Simulation summary

DFT (PBEsol) run on B₂C₃Th₃ (P2/m), uniaxial [001] strain of +1% finished: density of states N(E) averaged over approximately E_F ± 0.2 eV = 0.372 states/eV per atom, strain-induced change in total energy = 1.625 meV/atom, uniaxial stress σ (positive in tension) = 3.334 GPa
TPSS run on In (Fm-3m) finished: density of states N(E) averaged over approximately E_F ± 0.2 eV = 0.462 states/eV per atom, mean Fermi speed = 14.50 10⁵ m/s, C11 = 43.26 GPa, C12 = 43.18 GPa, C44 = 13.43 GPa
SevenNet-0 (machine-learned potential) run on CoNi₂Pt₂Si₄ (P3m1), uniaxial [0001] strain of +1% finished: mean atomic volume = 14.1 Å³ per atom
DFT (PBE) run on LiOSeY (P3m1) finished: mass density = 4.131 g/cc, nearest-neighbor distance averaged over all atoms = 2.179 Å, lattice parameter along the a axis = 3.970 Å, unit-cell edge length c = 5.620 Å, average Se-site bond length (3 nearest neighbors) = 2.382 Å
r2SCAN meta-GGA run on SnTe₄W (P3m1) (remark: doubtful: it includes the strain energy of another functional's geometry) finished: formation energy = 0.10 eV per atom
DFT (PBEsol) run on Ge2SbInTe5 (P3m1) finished: density of states N(E) averaged over approximately E_F ± 0.4 eV = 0.269 states/eV per atom
DFT (PBEsol) run on Cd3HgSeTe3 (R3m) finished: mean atomic volume = 32.9 Å³ per atom
DFT (PBEsol) run on tetragonal ClOY, lattice fixed to that of PrOCl finished: C33 = 21.16 GPa, C44 = 11.96 GPa, Poisson's ratio (Hill) = 0.282, polycrystalline P-wave velocity = 3.459 km s⁻¹, polycrystalline transverse sound velocity = 1.905 km s⁻¹, Debye temperature from elastic constants = 242.3 K
DFT (PBEsol) run on HfSe₄Zr (Pmmn) finished: formation energy = -1.07 eV per atom
GFN1-xTB (tight binding) run on AgCl (P6₃mc) finished: relative energy (rocksalt phase = 0) = -41.15 meV/atom
r2SCAN meta-GGA run on La₃NbO₇ (Cmcm), uniaxial [100] strain of -2.4% finished: lattice parameter along the a axis = 10.91 Å, unit-cell edge length b = 7.633 Å, unit-cell edge length c = 7.847 Å, mass density = 6.315 g/cc, nearest-neighbor distance averaged over all atoms = 2.155 Å, shortest O–X distance (X in the first shell) = 1.985 Å [experiment: La3NbO7 (Cmcm): a = 11.167, b = 7.629, c = 7.753 Å (diffraction, on the paper's own axes)]
MACE-MPA-0 (machine-learned potential) run on Ba₃HfO₉Ti₂ (P-3m1) finished: C44 = 94.65 GPa, Poisson's ratio (Hill) = 0.248, polycrystalline P-wave velocity = 6.628 km s⁻¹, polycrystalline transverse sound velocity = 3.835 km s⁻¹, Debye temperature from elastic constants = 530.0 K